Simulation summary

We ran rVV10 on Ta4Se3S5 in Cm, #8 (Cm atomic arrangement with 58% mixed pairs) and found that its energy of formation is -0.97 eV per atom.

When Pd2AuMg in P42/mmc, #131 (+1% uniaxial deformation along [110]) is calculated with EAM (force field), the volume is 17.0 Å³ per atom.

When Fe3Co3Pt4 in P3m1 is calculated with HSE06, the density of states within about 0.2 eV of the Fermi level is 0.329 states/eV per atom, the spin polarisation near the Fermi level is -21.31 % and the largest spin moment on one atom is 3.462 μB.

We ran HSE06 on La4CoBiSb in Amm2 (+3% uniaxial strain along [100], other dimensions held) and found that its density of states within about 0.2 eV of the Fermi level is 0.539 states/eV per atom, its energy relative to the unstrained cell is 8.061 meV/atom and its uniaxial stress, positive in tension is 2.643 GPa.

We ran OFR2 on TaNbCo4Mo2 in P-4m2 (remark: doubtful: it includes the strain energy of another functional's geometry) and found that its energy of formation is 0.18 eV per atom.

When C6H8B2Se4 in P-1, #2 is calculated with LDA, the mean electron mass is 2.07 electron masses.

When NbMoW2Ru4Co8 in I4mm, #107 (at 5 GPa) is calculated with r2SCAN, the calculated band gap is 0.00 eV.

When C4H9N5 in C2/c is calculated with rVV10, the volume is 8.5 Å³ per atom. Experiment gives it a volume of 8.69 Å³/atom (150 K, diffraction).

We ran CHGNet 0.3.0 (machine-learned potential) on PbGe3C2 in P3m1 (-0.75% biaxial strain in the (11-20) plane) (remark: doubtful: it relaxed to a cell whose proportions differ from the given one's by over 8%) and found that its volume is 18.5 Å³ per atom.

When MnTeS2 in R-3m, #166 (biaxially strained by -2% in the (0001) plane) is calculated with PBEsol, the calculated band gap is 0.00 eV.

We ran PBEsol on In2Al2NAs3 in Amm2, #38 (shear strain of +2.25% between the [100] and [001] directions) and found that its calculated band gap is 0.00 eV.

We ran PBEsol on Cr9Ir in C2/m, #12 (remark: doubtful) and found that its energy of formation is 0.02 eV per atom.

When CrVMoN3 in P3m1, #156 (constrained to the CrVZrN3 lattice) is calculated with LDA (remark: doubtful), the net moment is 0.21 μB per atom.

When TiMo3 in Fm-3m is calculated with EAM (force field), the longitudinal speed of sound in a polycrystal is 6.286 km/s, the transverse speed of sound in a polycrystal is 3.404 km/s and the elastic Debye temperature is 448.4 K.

We ran r2SCAN on MgHgZn2Te4 in Amm2, #38 (biaxially strained by -2% in the (010) plane) and found that its energy relative to the unstrained cell is 6.601 meV/atom and its mean in-plane stress, positive in tension is -1.639 GPa.

We ran PBEsol on Ni2PdSn2 in P3m1, #156 (biaxially strained by +1% in the (0001) plane) and found that its volume is 16.3 Å³ per atom.

When CsTiSe2 in C2/c (-1% biaxial strain in the (100) plane) is calculated with HSE06 (remark: doubtful), the hole mass (harmonic mean over directions) is 4.025 m_e.

We ran HSE06 on Ga6N2P3As in P3m1, #156 (remark: doubtful: it includes the strain energy of another functional's geometry) and found that its energy of formation is -0.25 eV per atom.

When C10H12N2O8Se2 in P-1, #2 (constrained to the C10H12N2O8S2 lattice) is calculated with HSE06+D3, the calculated band gap is 5.23 eV.

We ran PBEsol on CaPt3B in P4mm, #99 and found that its energy of formation is -0.70 eV per atom.

We ran MGGAC on RbKZnTe in F-43m, #216 and found that its calculated smallest direct gap is 2.337 eV.

We ran evGW@r2SCAN on C4H9NO2Se in P-1, #2 (constrained to the C4H9NO2S lattice) and found that its calculated smallest direct gap is 7.848 eV.

When Sn2TiS4Se2 in C2/m is calculated with PBEsol, the density of states within about 0.2 eV of the Fermi level is 0.200 states/eV per atom.

When MoAu5 in P2/m, #10 is calculated with EAM (force field), the shear modulus (Hill average) is 27.00 GPa, the Young's modulus (Hill average) is 76.62 GPa, the Poisson's ratio (Hill average) is 0.419, the longitudinal speed of sound in a polycrystal is 3.326 km/s, the transverse speed of sound in a polycrystal is 1.244 km/s and the elastic Debye temperature is 163.0 K.